Calculated properties

TiWO$_{5}$ (Pmm2)
functional: r2SCAN
longest Ti–X distance (X = first-shell neighbor): 1.802 Å

Ba3MnGe5O14 (P321)
functional: r2SCAN
maximum atom-resolved spin moment: 4.540 μB

Cd3Zn4S4Se3 (R3m)
functional: SevenNet-l3i5+D3(BJ) (machine-learned potential)
remark: without LO-TO splitting
highest optical phonon frequency at Γ: 322 1/cm

WMoB$_{4}$ (P-3m1)
functional: WC
N(E) within ~0.4 eV of E$_{F}$: 0.287 states/eV per atom

NbTiS$_{4}$ (P-6m2)
functional: rVV10
N(E) within ~0.2 eV of E$_{F}$: 0.590 states/eV per atom

fcc Cu
functional: GFN1-xTB (tight binding)
cell volume per atom: 14.0 Å³ per atom
experimental value: volume 11.60 Å³/atom (diffraction)

Sn2S3Se (Cm)
functional: PET-OMat-S (machine-learned potential)
remark: doubtful: it includes the strain energy of another functional's geometry
ΔE relative to the Cm ordered structure (38% unlike pairs): 4.576 meV atom⁻¹

BN (P-6m2), biaxial ε$_{∥}$ = -1.6%, (0001) plane
functional: GFN1-xTB (tight binding)
cell volume per atom: 9.0 Å³ per atom
experimental value: unstrained BN (F-43m): volume 5.91 Å³/atom (diffraction)

Nb$_{2}$PtS$_{2}$Se$_{4}$ (P3m1)
functional: rev-vdW-DF2
E$_{form}$: -0.74 eV atom⁻¹

PtNiGeSi (P21/m), -1.5% uniaxial strain along [010]
functional: AM05
cell volume per atom: 14.0 Å³ per atom

SiC (P3m1)
functional: LDA
E$_{form}$: 0.46 eV atom⁻¹
experimental value: SiC (phase not stated): formation enthalpy -65.3 kJ/mol (298 K)

TmFe6Sn6 (P6/mmm)
functional: PBE
a-axis length: 5.408 Å
c lattice constant: 8.932 Å

HfSiO$_{4}$ (Cmmm)
functional: HSEsol
calculated lowest direct band-gap energy E$_{dir}$: 3.461 eV

BaFe$_{2}$TiO$_{6}$ (R3), +1% [0001] uniaxial strain
functional: PBEsol
cell volume per atom: 11.6 Å³ per atom

Ta2MoOs (Fm-3m), +3% biaxial strain in the (001) plane
functional: PBE
lowest zone-center optical phonon frequency (negative if imaginary): 138.8 1/cm

MnTe (P6$_{3}$/mmc), under +1.5% shear between [0001] and [1-100]
functional: rSCAN
net spin moment: 0.00 μB/atom

MgCd$_{2}$Zn$_{2}$Te$_{5}$ (C2/m)
functional: TPSS
N(E) within ~0.2 eV of E$_{F}$: 0.359 states/eV per atom

LaSc2AlN4 (P2/m)
functional: PBE
remark: without LO-TO splitting
highest optical phonon frequency at Γ: 634 1/cm

CdAl (R-3m)
functional: optB88-vdW
N(E) within ~0.2 eV of E$_{F}$: 0.380 states/eV per atom
mean magnitude of the group velocity on the Fermi surface: 12.94 10⁵ m/s

VMoN$_{2}$ (P-3m1)
functional: rSCAN
N(E) within ~0.2 eV of E$_{F}$: 0.479 states/eV per atom
mean magnitude of the group velocity on the Fermi surface: 4.909 10⁵ m/s

Hf5CuSn3 (P63/mcm), at 2 GPa
functional: SevenNet-l3i5 (machine-learned potential)
cell volume per atom: 20.3 Å³ per atom

ZrTaPtZn (P4mm)
functional: MACE-MPA-0 (machine-learned potential)
E$_{form}$: -0.36 eV atom⁻¹

Ti$_{5}$Ga$_{4}$ (P6$_{3}$/mcm), +2% [0001] uniaxial strain
functional: LDA (VWN)
N(E) within ~0.4 eV of E$_{F}$: 1.114 states/eV per atom

Mo$_{4}$Cr$_{4}$CN$_{7}$ (P3m1), biaxial ε$_{∥}$ = +1.6%, (0001) plane
functional: PET-MAD-S 1.6 (machine-learned potential)
cell volume per atom: 9.4 Å³ per atom

CdHg$_{2}$Zn$_{2}$S$_{5}$ (Imm2), under biaxial strain of +1.5% in the (010) plane, other dimensions fixed
functional: mBJ
hole conductivity effective mass (directional harmonic mean): 0.537 m₀

Ti$_{2}$SiGe$_{3}$ (C222)
functional: r2SCAN
E$_{form}$: -0.42 eV atom⁻¹

rutile SnO2 (P42/mnm)
functional: WC
calculated lowest direct band-gap energy E$_{dir}$: 0.875 eV
experimental value: band gap 3.5 eV (rutile)

CuCo$_{2}$Ni (Pmm2), under +1.12% shear between [100] and [001]
functional: PBE
mean NN distance: 2.473 Å
minimum first-shell coordination distance d$_{min}$ of Ni: 2.480 Å
longest Ni–X distance (X = first-shell neighbor): 2.518 Å

MnCo$_{4}$Ni$_{3}$ (P-4m2)
functional: PBEsol
a-axis length: 3.490 Å
c lattice constant: 6.943 Å
mass per unit volume: 9.168 g/cc
mean NN distance: 2.441 Å
minimum first-shell coordination distance d$_{min}$ of Co: 2.430 Å
longest Co–X distance (X = first-shell neighbor): 2.492 Å

MoSSe (P3m1)
functional: PBE0@PBE
calculated lowest direct band-gap energy E$_{dir}$: 2.084 eV

Cd$_{5}$ZnS$_{6}$ (P3m1)
functional: revTPSS
calculated lowest direct band-gap energy E$_{dir}$: 1.403 eV

paraelectric hexagonal YMnO$_{3}$ (P6$_{3}$/mmc), biaxial ε$_{∥}$ = +2%, (10-10) plane
functional: LDA
net spin moment: 0.80 μB/atom
experimental value: YMnO3 (hexagonal, P63cm): saturation moment per atom 0.04 μB (in a saturating field, average per Mn over oxygen-deficient strained film on Al2O3 with coexisting ferromagnetic and antiferromagnetic regions, SQUID magnetometry)